Calculated properties

SevenNet-0 (machine-learned potential) run on YScInAlO₆ (R3), uniaxial [11̄00] strain of +3% finished: atomic volume = 12 Å3/atom
bond-order (force field) run on zinc-blende GaAs (F-43m), +2% biaxial strain in the (001) plane finished: atomic volume = 23 Å3/atom [measured: unstrained GaAs (F-43m): volume 22.59 Å³/atom (diffraction)]
PET-OMat-S+D3(BJ) (machine-learned potential) run on ZrHf₃O₈ (Pmmm) finished: atomic volume = 13 Å3/atom
PBE+U run on RbInMn₂F₁₀ (Pmma) finished: atomic volume = 14 Å3/atom